{"compound": "In2GaAlO6", "space_group": "P-6m2", "system": "+2.4% uniaxial strain parallel to [0001]", "method": "optB88-vdW", "electron effective mass m* [m_0]": 0.23}
{"compound": "CuPt-ordered In0.5Ga0.5Sb", "system": "-1% uniaxial strain parallel to [0001]", "method": "DFT (LDA)", "computed E_gap [eV]": 0.00, "experimental value": "unstrained In0.5Ga0.5Sb (alloy, F-43m): band gap = 0.43 eV"}
{"compound": "InVC2", "space_group": "R3m", "system": "(11-20) biaxial strain, ε = +4.5%", "method": "DFT-PBEsol", "lattice parameter a [Å]": 3.490, "c-axis lattice parameter [Å]": 17.03, "ρ_calc [g/cm3]": 5.494, "mean nearest-neighbour (NN) spacing [Å]": 1.966, "shortest center-to-vertex distance in the V coordination polyhedron [Å]": 1.816, "longest V bond length in the first coordination shell [Å]": 2.092}
{"compound": "AlTaO4", "space_group": "Pnc2", "method": "DFT-r2SCAN", "V/N [Å3/atom]": 10.1, "experimental value": "AlTaO4 (C2/m): volume = 11.73 Å³/atom (diffraction)"}
{"compound": "ordered Ge0.75Si0.25", "space_group": "P3m1", "system": "(0001) biaxial strain, ε = -1.5%", "method": "GFN1-xTB (tight binding)", "energy relative to the unstrained structure [meV per atom]": 5.336, "⟨σ_∥⟩ (tension positive) [GPa]": -2.459}
{"compound": "Zr4C3N", "space_group": "R-3m", "method": "DFT-PBEsol", "lattice parameter a [Å]": 3.286, "c-axis lattice parameter [Å]": 32.12, "ρ_calc [g/cm3]": 6.883, "mean nearest-neighbour (NN) spacing [Å]": 2.300}
{"compound": "BaScInSi2", "space_group": "Cmmm", "system": "+2.4% biaxial strain in (001), no Poisson relaxation", "method": "DFT-r2SCAN", "electronic density of states near the Fermi level (within about 0.2 eV) [states/eV per atom]": 0.457}
{"compound": "SnO2", "space_group": "P42/nmc", "method": "GW (G0W0 from LDA)", "computed direct band gap [eV]": 2.622, "experimental value": "SnO2 (P42/mnm): band gap = 3.6 eV (bulk)"}
{"compound": "WTaGeSi3", "space_group": "P4mm", "system": "+4.5% shear strain between [100] and [001]", "method": "DFT-PBEsol", "DOS at E_F [states/eV per atom]": 0.225, "energy relative to the unstrained structure [meV per atom]": 17.94, "shear stress component [GPa]": 8.920}
{"compound": "K2Ge2Cl3Br3", "space_group": "P-4m2", "method": "PET-OMAD-S (machine-learned potential)", "remark": "without LO-TO splitting", "ω_max(Γ) [cm-1]": 206}
{"compound": "ordered Mg0.6Zn0.4Se", "space_group": "I4/mmm", "system": "at 20 GPa", "method": "r2SCAN+rVV10", "computed E_gap [eV]": 0.61}
{"compound": "GaSe", "system": "sheet, uniaxial ε = -0.8% along the shortest lattice translation", "method": "DFT-PBEsol", "mean nearest-neighbour (NN) spacing [Å]": 2.453, "out-of-plane distance between the outermost atoms [Å]": 4.821, "shortest center-to-vertex distance in the Se coordination polyhedron [Å]": 2.464, "longest Se bond length in the first coordination shell [Å]": 2.469, "in-plane strain perpendicular to the loading direction [%]": 0.197}